Crystal  Space group  System  Theory  Remark  Result  observed
Na2ZnCo2O5  P-3  -  r2SCAN meta-GGA  -  mass per unit volume 4.81 g/cm3; energy relative to the most stable decomposition products 95 meV atom⁻¹; cohesive energy Ec 4.23 eV atom⁻¹; DOS at the Fermi level 0.17 per eV per atom  -
ThPd2Al3  P6/mmm  -  r2SCAN meta-GGA  -  computed band gap 0.0 eV  -
CuNbO3  C2/m  compare: unasked  DFT (PBEsol)  -  V0 (PBEsol) 13.82 Å³/atom; PBEsol formation energy -1.981 eV atom⁻¹  volume = 13.54 Å³/atom (diffraction)
GdBe2Si2  I4/mmm  -  r2SCAN meta-GGA  -  atomic volume 15 Å³/atom  -
matlockite-type CaIF  -  -  vdW-DF-cx  -  total magnetic moment per atom 0.0 μ_B/atom  -
ordered ZnSe0.5S0.5  I-42d  -  HSEsol  -  atomic volume 21 Å³/atom  -
TlLaMo2O8  I-4  -  r2SCANh  -  E_f -2.4 eV atom⁻¹  -
ThSbTe  I4/mmm  -  r2SCAN+rVV10  -  mass per unit volume 8.96 g/cm3; energy relative to the most stable decomposition products 24 meV atom⁻¹; cohesive energy Ec 5.12 eV atom⁻¹; DOS at the Fermi level 0.38 per eV per atom  -
PtTeCl2  C2/m  -  rev-vdW-DF2  -  mass per unit volume 5.75 g/cm3; energy relative to the most stable decomposition products 67 meV atom⁻¹  -
filled skutterudite LaFe4Sb12  -  -  r2SCAN meta-GGA  -  total magnetic moment per atom 0.0 μ_B/atom  -
OsSbP  P2_1/c  -  r2SCAN meta-GGA  -  atomic volume 18 Å³/atom  -
CsGaS2  C2  -  r2SCAN meta-GGA  -  total magnetic moment per atom 0.0 μ_B/atom  -
Cs4Pd2Sn9  I4  -  DFT (PBE)  -  mass per unit volume 3.97 g/cm3; energy relative to the most stable decomposition products 22 meV atom⁻¹; cohesive energy Ec 2.90 eV atom⁻¹  -
Zr5TiO2  P2221  -  r2SCAN meta-GGA  -  mass per unit volume 6.46 g/cm3; energy relative to the most stable decomposition products 39 meV atom⁻¹; cohesive energy Ec 6.34 eV atom⁻¹; DOS at the Fermi level 0.72 per eV per atom  -
KSiBO4  P6_3  -  HSE06 hybrid DFT  -  computed direct band gap 7.36 eV; mass per unit volume 2.88 g/cm3; energy relative to the most stable decomposition products 33 meV atom⁻¹  -
TiOsGa  P6_3/mmc  -  DFT (PBE)  -  E_f -0.3 eV atom⁻¹  -
KNiCoF6  P2/m  -  r2SCAN linear response, mean field  -  Néel temperature in the mean-field approximation (linear response) 487 K  -
EuIrGe2  Cmcm  -  r2SCAN meta-GGA  -  maximum local magnetic moment 6.74 Bohr magnetons; saturation magnetic polarisation Js 0.00 T; abs(P(EF)) 0.0 %; FM stabilisation energy against the most favourable competing order -10 meV per magnetic atom  -
L12 GdAl3  -  -  r2SCAN meta-GGA  -  incompressibility 80 GPa  -
copper aluminum disulfide  P6_3mc  -  r2SCAN meta-GGA  -  mass per unit volume 3.91 g/cm3; cohesive energy Ec 4.18 eV atom⁻¹  CuAlS2 (chalcopyrite, I-42d): density = 3.47 g/cm³
Au3In(CN)6  P-31m  -  r2SCANh  -  computed direct band gap 3.04 eV; bandgap calculated with spin–orbit coupling (SOC) 2.74 eV; mass per unit volume 4.46 g/cm3; energy relative to the most stable decomposition products 321 meV atom⁻¹  -
Ca2LaF7  Imm2  -  r2SCAN meta-GGA  -  mass per unit volume 4.43 g/cm3; energy relative to the most stable decomposition products 65 meV atom⁻¹; cohesive energy Ec 5.71 eV atom⁻¹  -
SrEu3O4  Pm-3m  -  r2SCAN meta-GGA  -  incompressibility 102 GPa  -
Mn4NbS8  Cm  -  r2SCAN meta-GGA  -  maximum local magnetic moment 3.96 Bohr magnetons; saturation magnetic polarisation Js 0.00 T; FM stabilisation energy against the most favourable competing order -9 meV per magnetic atom  -
KAgFeTe2  Cmme  -  r2SCAN meta-GGA  -  maximum local magnetic moment 3.34 Bohr magnetons; saturation magnetic polarisation Js 0.00 T; FM stabilisation energy against the most favourable competing order -40 meV per magnetic atom  -
thallium tetrachloroaurate  I4/mcm  -  HSE06 hybrid DFT  -  computed band gap 1.5 eV  -
elpasolite cesium sodium gadolinium chloride  -  -  r2SCAN meta-GGA  the magnetic order is undecided  maximum local magnetic moment 6.94 Bohr magnetons; saturation magnetic polarisation Js 0.26 T; FM stabilisation energy against the most favourable competing order 0.0 meV per magnetic atom  -
Nb6AlSn  Pm-3  -  DFT (PBE)  -  shear elastic modulus 38 GPa; E-modulus 106 GPa  -
FeIrSi  Pnma  -  r2SCAN meta-GGA  -  computed band gap 0.0 eV  -
arsenic pentoxide  C2/c  -  r2SCAN meta-GGA  -  total magnetic moment per atom 0.0 μ_B/atom  -
ThSb  Pm-3m  -  DFT (PBE)  -  mass per unit volume 10.21 g/cm3; energy relative to the most stable decomposition products 95 meV atom⁻¹; cohesive energy Ec 5.30 eV atom⁻¹; DOS at the Fermi level 1.11 per eV per atom  -
(NS2F4)(AsF6)  P2_1  -  r2SCAN meta-GGA  -  total magnetic moment per atom 0.0 μ_B/atom  -